Simulation summary

r2SCAN+U run on Zn4Cr3O13 (#215) finished: magnetic moment per atom = 0.00 μB/atom
r2SCAN run on WMo2O6 (#162) finished: formation energy per atom = -2.10 eV atom⁻¹
HSE06 run on PbSb2O6-type SrSb2O6 (#162) finished: calculated bandgap = 4.91 eV [expt.: band gap 5.0 eV (powder, optical)]
PBE run on Ba3Bi2O6 (#148) finished: magnetic moment per atom = 0.00 μB/atom